DFT results

Cd₃Mg₃STe₅ (P3m1, No. 156) / DD-r2SCANH / calculated largest energy gap near the Fermi level 1.914 eV / calculated highest occupied to lowest unoccupied eigenvalue gap 1.914 eV
CrInS₃, free-standing 2D crystal / WC / calculated largest energy gap near the Fermi level 1.075 eV / calculated highest occupied to lowest unoccupied eigenvalue gap 1.075 eV
BaH₄O₄P₂ (P2/c, No. 13), V_{Ba}⁰ defect, supercell size: 44 atoms / MGGAC / calculated largest energy gap near the Fermi level 5.833 eV / calculated highest occupied to lowest unoccupied eigenvalue gap 0.000 eV
AlLa₂O₆Sc (R3, No. 146) / HSE06 / calculated largest energy gap near the Fermi level 5.741 eV / calculated highest occupied to lowest unoccupied eigenvalue gap 5.741 eV
α-cristobalite beryllium difluoride, Fᵢ⁰ defect, supercell size: 48 atoms / HSE06 / calculated largest energy gap near the Fermi level 8.355 eV / calculated highest occupied to lowest unoccupied eigenvalue gap 0.512 eV / net magnetic moment of the simulation cell (spin only) 1 μ_B / max. atomic spin moment ms 0.412 μ_B
C-type yttrium(III) oxide, H_{O} defect, site fraction 1/24 / BEEF-vdW / calculated largest energy gap near the Fermi level 3.359 eV / calculated highest occupied to lowest unoccupied eigenvalue gap 0.887 eV [experiment: undoped Y2O3 (cubic, Ia-3): band gap 5.6 eV]
PbFCl-type lanthanum fluoride sulfide, P_{S} defect, site fraction 1/8 / HSE06 / calculated largest energy gap near the Fermi level 1.149 eV / calculated highest occupied to lowest unoccupied eigenvalue gap 1.149 eV / net magnetic moment of the simulation cell (spin only) 1 μ_B / max. atomic spin moment ms 0.629 μ_B [experiment: undoped LaSF (P4/nmm): optical gap 2.8 eV (at an unstated temperature)]
CaCs₂F₄ (I4/mmm, No. 139), Ba_{Cs} defect, site fraction 1/10 / r2SCAN / calculated largest energy gap near the Fermi level 6.753 eV / calculated highest occupied to lowest unoccupied eigenvalue gap 0.000 eV
magnesium carbodiimide (I4̄2d, No. 122) / HSE06 / calculated largest energy gap near the Fermi level 5.404 eV / calculated highest occupied to lowest unoccupied eigenvalue gap 5.404 eV
epsilon-molybdic oxide, Ge_{Mo} defect, site fraction 1/8 / r2SCAN / calculated largest energy gap near the Fermi level 1.111 eV / calculated highest occupied to lowest unoccupied eigenvalue gap 1.111 eV [experiment: undoped MoO3 (Pnma): band gap 2.9 eV (crystalline)]
CuBS2 (I-42d), Zn substituting for Cu, 10% Zn / HSE06 / calculated largest energy gap near the Fermi level 2.621 eV / calculated highest occupied to lowest unoccupied eigenvalue gap 0.000 eV [experiment: CuBS2 (I-42d): optical gap 3.61 eV (at an unstated temperature, by diffuse reflectance, on a powder)]
MnS₄Sc₂ (C2/m, No. 12), Au_{Mn} defect, site fraction 1/4 / HSE06 / calculated largest energy gap near the Fermi level 1.193 eV / calculated highest occupied to lowest unoccupied eigenvalue gap 0.572 eV / net magnetic moment of the simulation cell (spin only) 4 μ_B / max. atomic spin moment ms 4.529 μ_B
KCuH2 (C2/m), neutral H vacancy (site 1 of 2), 32-atom cell / HSE06 / calculated largest energy gap near the Fermi level 0.811 eV / calculated highest occupied to lowest unoccupied eigenvalue gap 0.811 eV / net magnetic moment of the simulation cell (spin only) 1 μ_B / max. atomic spin moment ms 0.022 μ_B
ordered Cd₀.₇₅Hg₀.₂₅Se₀.₂₅Te₀.₇₅ (P1, No. 1), Ag_{Cd} defect (site 3 of 3), site fraction 1/12 / HSE06 / calculated largest energy gap near the Fermi level 0.667 eV / calculated highest occupied to lowest unoccupied eigenvalue gap 0.000 eV
Se₁₀Sn₂Ti₂Zr, V_{Se}⁰ defect (next to 1 Sn and 2 Ti) in a sheet, supercell size: 30 atoms / HSE06 (remark: doubtful: the moment doesn't fit the electron count, so bands are partly filled on this k-mesh) / calculated largest energy gap near the Fermi level 0.740 eV / calculated highest occupied to lowest unoccupied eigenvalue gap 0.000 eV / net magnetic moment of the simulation cell (spin only) 1 μ_B / max. atomic spin moment ms 0.523 μ_B
CuKS (P6₃/mmc, No. 194) / HSE06 / calculated largest energy gap near the Fermi level 1.676 eV / calculated highest occupied to lowest unoccupied eigenvalue gap 1.676 eV
Zn2GeO4 (I41/amd), Bi substituting for Ge, 1 in 4 / PBEsol (remark: doubtful) / calculated largest energy gap near the Fermi level 0.301 eV [experiment: undoped Zn2GeO4 (willemite, R-3): band gap 4.6 eV]
Ba2SrS3 (P-3m1), Y substituting for Ba, 1 in 18 / HSE06 / calculated largest energy gap near the Fermi level 3.083 eV / calculated highest occupied to lowest unoccupied eigenvalue gap 0.000 eV
NaAg2Cl3 (I4/mmm), I substituting for Cl (next to 5 Ag and 1 Na), 1 in 15 / HSE06 / calculated largest energy gap near the Fermi level 2.653 eV / calculated highest occupied to lowest unoccupied eigenvalue gap 2.653 eV
GeBi2Te4 (R-3m), Mg substituting for Ge, 1 in 4 / HSE06 / calculated largest energy gap near the Fermi level 1.187 eV / calculated highest occupied to lowest unoccupied eigenvalue gap 1.187 eV [experiment: undoped GeBi2Te4 (R-3m): band gap 0.18 eV]
HTaTe₂ (R3m, No. 160), Br_{Te} defect (site 2 of 2), site fraction 1/32 / HSE06+D3(BJ) / calculated largest energy gap near the Fermi level 1.657 eV / calculated highest occupied to lowest unoccupied eigenvalue gap 0.000 eV
Cd₄S₆SeZn₃ (R3m, No. 160), V_{S}⁰ defect (site 5 of 6), supercell size: 42 atoms / HSE06 / calculated largest energy gap near the Fermi level 1.646 eV / calculated highest occupied to lowest unoccupied eigenvalue gap 1.646 eV
Cr₂O₈RbSc (C2/m, No. 12), Liᵢ⁰ defect, supercell size: 36 atoms / PBEsol+U / calculated largest energy gap near the Fermi level 1.597 eV / calculated highest occupied to lowest unoccupied eigenvalue gap 0.924 eV
tristrontium dibismuthide (P3̄m1, No. 164), Sn_{Bi} defect, site fraction 1/12 / r2SCAN0 (remark: doubtful) / calculated largest energy gap near the Fermi level 0.946 eV / calculated highest occupied to lowest unoccupied eigenvalue gap 0.946 eV
dicalcium nitride hydride (Fd3̄m, No. 227), V_{N}⁰ defect, supercell size: 32 atoms / PBEsol (remark: doubtful: the moment doesn't fit the electron count, so bands are partly filled on this k-mesh) / calculated largest energy gap near the Fermi level 0.789 eV / calculated highest occupied to lowest unoccupied eigenvalue gap 0.000 eV
Bi2Sb2STe5 (Cm), I substituting for Te (site 5 of 5), 1 in 15 / HSE06+D3(BJ) / calculated largest energy gap near the Fermi level 0.604 eV / calculated highest occupied to lowest unoccupied eigenvalue gap 0.000 eV
YCuS2 (Pnma), As substituting for S (4-fold site), 1 in 16 / DD-PBE0 / calculated largest energy gap near the Fermi level 1.585 eV / calculated highest occupied to lowest unoccupied eigenvalue gap 0.000 eV
B₄FeO₇ (Cmcm, No. 63), Al_{Fe} defect, site fraction 1/4 / HSE12 (remark: doubtful) / calculated largest energy gap near the Fermi level 1.676 eV
2H-tungsten telluride / HSE06 / calculated largest energy gap near the Fermi level 1.240 eV / calculated highest occupied to lowest unoccupied eigenvalue gap 1.240 eV [experiment: WTe2 (1T' monolayer, Pmn21): band gap 0.06 eV (monolayer, film, ARPES)]
ordered In₀.₇₅Al₀.₂₅P₀.₂₅As₀.₇₅ (Pmm2, No. 25) / PBEsol+D3(BJ) / calculated largest energy gap near the Fermi level 0.344 eV / calculated highest occupied to lowest unoccupied eigenvalue gap 0.344 eV
ordered Ge₀.₃₇₅Si₀.₆₂₅ (I4̄2m, No. 121), Sn_{Ge} defect (site 1 of 2), site fraction 1/24 / GFN1-xTB (tight binding) / calculated largest energy gap near the Fermi level 0.245 eV / calculated highest occupied to lowest unoccupied eigenvalue gap 0.245 eV
chalcopyrite ZnSnP2 (I-42d), Zr substituting for Zn, 1 in 10 / HSE06 / calculated largest energy gap near the Fermi level 1.000 eV / calculated highest occupied to lowest unoccupied eigenvalue gap 0.341 eV / net magnetic moment of the simulation cell (spin only) 2 μ_B / max. atomic spin moment ms 0.768 μ_B [experiment: undoped ZnSnP2 (I-42d): band gap 1.45 eV (298 K)]